Simulation summary

When an Au substitutional on Zn (AuZn) in ordered Cd0.25Zn0.75S0.75Se0.25 in R3m (dopant: Au, 16.7%) is calculated with BLYP, the calculated largest E_g near the Fermi energy is 0.998 eV and the calculated energy of the lowest unoccupied state relative to the highest occupied state is 0.000 eV.
We ran DFT (PBE) on a neutral vacancy on the Al sublattice (VAl) (site 1 of 8) in ordered AlP0.375As0.625 in Cm (32 atoms per supercell) (remark: doubtful: the moment doesn't fit the electron count, so bands are partly filled on this k-mesh) and found that its calculated largest E_g near the Fermi energy is 0.859 eV and its calculated energy of the lowest unoccupied state relative to the highest occupied state is 0.000 eV.
When a 2D sheet of molybdenum disulphide (MoS2) (+1.2% in-plane biaxial strain) is calculated with HSE06 hybrid DFT, the calculated largest E_g near the Fermi energy is 2.169 eV and the calculated energy of the lowest unoccupied state relative to the highest occupied state is 2.169 eV.
When SnSSe (alloy, P-3m1) is measured, the band gap is 1.59 eV (nanostructure, diffuse reflectance). When SnSSe in P3m1 is calculated with LDA (VWN), the calculated largest E_g near the Fermi energy is 0.306 eV and the calculated energy of the lowest unoccupied state relative to the highest occupied state is 0.306 eV.